Computed values

Compound	Space group	Theory	Remark	Formation energy [eV atom⁻¹]	observed
PdAg2O2	Immm	revPBE+D3	-	-0.1	-
RhLa	Cmcm	BEEF-vdW, with its ensemble's spread	-	-0.8	formation enthalpy -113 kJ/mol (298 K, high temperature calorimetry)
YB4 (yttrium tetraboride)	P4/mbm	PET-OMATPES (a learned potential that was trained on r2SCAN), at its own relaxed structure and not DFT's	-	-0.7	formation enthalpy -261.7 kJ/mol (UB4 type, 298 K, reaction calorimetry with Pt)
hexagonal Laves phase Os2Y	-	PET-OMat (a learned potential that was trained on PBE), at its own relaxed structure and not DFT's	-	-0.3	formation enthalpy -74.4 kJ/mol (powder, direct synthesis calorimetry at 1473 K)
FeSi-type AlPt	-	rVV10	-	-1.0	formation enthalpy -47.95 kcal/mol (298 K)
GaBr3 (gallium tribromide)	P21/c	BEEF-vdW	-	-0.9	GaBr3 (phase not stated): formation enthalpy -386.6 kJ/mol (298 K)
Li(H2SeO3)(HSeO3) (lithium trihydrogen selenite)	Pc	HSE	-	-1.1	formation enthalpy -1371.7 kJ/mol (single crystal, 298.15 K, solution calorimetry)
InLa4SbS9	P41212	PBE0	-	-1.8	-
rutile-type osmium dioxide	-	r2SCANh	-	-1.0	formation enthalpy -70.4 kcal/mol (298 K)
cubic yttrium oxide	Ia-3	vdW-DF2	-	-4.0	formation enthalpy -1905.3 kJ/mol (298 K)
boron sulfide-I	-	revTPSS	it relaxed far from the starting structure	-0.4	formation enthalpy -60.4 kcal/mol (298.15 K, crystalline)
Ba5B3O9F	Pnma	vdW-DF2	-	-3.2	-
cementite (Fe3C)	Pnma	revPBE+D3	-	0.0	formation enthalpy 25.1 kJ/mol, or 0.065 eV/atom (298 K)
Cr2Ca3Si3O12	Ia-3d	GGA-PBEsol	-	-2.8	formation enthalpy -6034.6 kJ/mol, or -3.1272 eV/atom (uvarovite, 298 K)
TlAgSe2	P-31m	revPBE	-	0.1	-
Ga4SnS7	Pc	OFR2	-	-0.7	-
YGa	Cmcm	rVV10	-	-0.6	formation enthalpy -140 kJ/mol (powder, high-temperature direct synthesis calorimetry)
olivine cadmium orthogermanate	-	B3LYP	-	-1.5	-
Pt2Tm	Fd-3m	GGA-PBEsol	-	-1.1	-
cubic spinel germanium nitride	-	revTPSS	-	0.0	Ge3N4 (phase not stated): formation enthalpy -15.1 kcal/mol (298 K)
UAl3	Pm-3m	LAK	-	-0.4	formation enthalpy -114.2 kJ/mol (cubic, 298 K)
pyrite-type NiSe2	Pa-3	revPBE+D3	D3 may have made this false	-0.3	formation enthalpy -0.399 eV/atom (298.15 K, direct reaction calorimetry)
In3Pd2	P-3m1	r2SCAN0	-	-0.7	formation enthalpy -285 kJ/mol (300 K, high-temperature direct drop calorimetry)
mullite-type Ga4Bi2O9	-	PBE0	-	-1.7	-